DFT results

GGA-PBEsol run on ZnTe in F4̄3m, (1 1 0) surface, 13.1 Å film finished: electron affinity (EA) = 3.75 eV; vs expt.: ZnTe (cubic, F-43m): electron affinity 3.53 eV (298 K)
GGA-PBEsol run on MoO3 in Pm-3m, V substituting for Mo, 1 in 8 (remark: doubtful) finished: electronic density of states near the Fermi level (within about 0.4 eV) = 0.259 states/eV per atom, degree of spin polarisation around E_F = -1.69 %
AM05 run on CuZnO₂ in P3m1, Ga_Zn, 25% Ga finished: electronic density of states near the Fermi level (within about 0.4 eV) = 0.550 states/eV per atom
GGA-PBEsol run on CoPdGeSi in P2₁, (1 0 0) surface, 9.4 Å film finished: electronic density of states near the Fermi level (within about 0.2 eV) = 0.488 states/eV per atom
GGA-PBE run on ordered Ga₀.₅Al₀.₅N in P3m1, (112̄0) surface, 4.8 Å film finished: IP = 5.44 eV
rSCAN run on antifluorite Mg2Ge in Fm-3m, (111) surface, 11.1 Å film finished: electron affinity (EA) = 2.67 eV
GGA-PBEsol run on ZrScHg₆ in P6̄m2 finished: atomic volume = 20.6 Å³/atom
HSE06@PBE run on demicheleite-(I) (BiSI) in Pnma, (0 1 0) surface, 8.3 Å film finished: calculated minimum vertical band gap = 2.820 eV; vs expt.: bulk BiSI (Pnma): smallest direct gap 1.63 eV (room-temperature photoluminescence peak)
GGA-PBE run on zinc-blende TaC, Fᵢ⁰, 32-atom cell finished: largest host-atom relaxation distance = 0.083 Å
GGA-PBEsol run on ordered LiCl₀.₅Br₀.₅ in P4/mmm, (1 1 0) surface, 21.4 Å film finished: electron affinity (EA) = 1.41 eV
GGA-PBEsol run on InGaC₃N₆ in R3c finished: formation energy per atom = 0.00 eV atom⁻¹
GGA-PBE run on Cd₄SeS₂Te in Pm finished: polycrystalline transverse sound velocity = 1.738 km/s, θ_D from the mean sound velocity = 188.7 K
optB88-vdW run on FeOCl-type HfNCl, atomically thin sheet, 2 layers finished: electron affinity (EA) = 4.16 eV
SevenNet-0 (machine-learned potential) run on Sr₅Sb₂PO₁₂ in P1̄ finished: atomic volume = 13.8 Å³/atom
HSE06@PBE run on rock-salt ZnO in Fm-3m, (001) surface, 13.0 Å film finished: calculated minimum vertical band gap = 3.402 eV; vs expt.: bulk ZnO (P63mc): band gap 3.4 eV (0 K)
GGA-PBEsol run on PdNiGe₂ in Pmn2₁, (1 0 0) surface, 5.3 Å film finished: mean NN distance = 2.355 Å, separation of the film's two opposite outermost atomic planes = 3.547 Å, shortest interatomic distance = 2.297 Å
GGA-PBE run on InBi in P4/nmm, (1 0 0) surface, 19.9 Å film finished: E_vac − E_F = 4.06 eV
GGA-PBE run on Ga₅AlAs₆ in C222, V_As⁰ (next to 1 Al and 3 Ga), 24-atom cell, from the pure elements finished: E_f = 3.14 eV
HSE run on chalcopyrite CdGeAs2 in I-42d, (110) surface, 4.3 Å film finished: calculated energy band gap = 1.56 eV; vs expt.: bulk CdGeAs2 (I-42d): band gap 0.57 eV
r²SCAN run on SnGe3Si12 in Cm, P substituting for Si (site 1 of 12), 1 in 36 finished: calculated largest energy gap near the Fermi level = 0.364 eV, calculated E_LUMO − E_HOMO = 0.000 eV
GGA-PBE run on BaSrF2Cl2 in Imma finished: static dielectric constant = 11.4
HSE06@PBE run on α-quartz GeO₂, (0001) surface, 11.5 Å film finished: calculated energy band gap = 5.13 eV; vs expt.: bulk GeO2 (hexagonal, quartz type, P3121): band gap 6.6 eV
GGA-PBEsol run on monoclinic Ga₂S₃ in Cc, (0 1 0) surface, 12.8 Å film finished: electron affinity (EA) = 4.25 eV
HSE06@PBE run on Ba₈HfZrO₁₂ in R3̄ finished: calculated energy band gap = 4.67 eV